DFT results

We ran BLYP on CaCl2-type CaBr2 (Pnnm) and found that its heat of formation is -2.17 eV/atom. Experiment gives it a formation enthalpy of -683 kJ/mol (CaCl2 type). We ran rVV10 on cubic perovskite barium iridate and found that its heat of formation is -1.73 eV/atom. We ran PBE on monoclinic dithallium tritelluride (Cc) and found that its a-axis lattice constant is 12.141 angstrom, its lattice parameter b is 6.887 angstrom, its c lattice constant is 10.405 angstrom and its unit-cell angle β is 120.99 °. When Ba3Gd2P4S16 (Pbcn) is calculated with RPBE, the heat of formation is -1.14 eV/atom. When bütschliite K2Ca(CO3)2 is calculated with revPBE+D3, Reuss's bound, as under hydrostatic pressure, the bulk modulus is 40 GPa. In the lab, it shows a bulk modulus of 46.9 GPa (single crystal, 295 K, single-crystal and powder synchrotron XRD in a diamond anvil cell). When CrAs (Pnma) is calculated with rev-vdW-DF2, the volume per atom is 15.1 Å3/atom. Experimentally, it has a volume of 15.57 Å³/atom (diffraction). We ran vdW-DF-cx on antifluorite Be2B (Fm-3m) and found that its heat of formation is 0.03 eV/atom. In the lab, it shows a formation enthalpy of -16.7 kcal/mol, or -0.241 eV/atom (298 K). We ran PBE on trigonal platinum diselenide (P-3m1) (remark: it relaxed far from the starting structure; the highest of several in any direction) and found that its wavenumber of the LO mode at the zone centre is 222 cm^-1. We ran MS2 on DyVO4 (I41/amd) and found that its volume per atom is 13.2 Å3/atom. Experimentally, it has a volume of 13.42 Å³/atom (diffraction). We ran revPBE+D3 on monoclinic LaVI5O16 (P2_1/c) and found that its volume per atom is 15.4 Å3/atom. When it is measured, the volume is 15.52 Å³/atom (293 K, diffraction). When monoclinic BaCuB2O5 (C2) is calculated with r2SCAN+D3, the net magnetic moment μ is 0.11 Bohr magnetons per atom. When orthorhombic beryllium aluminate (Pnma) is calculated with rev-vdW-DF2, the volume per atom is 8.3 Å3/atom. Measurements on it find a volume of 8.14 Å³/atom (diffraction).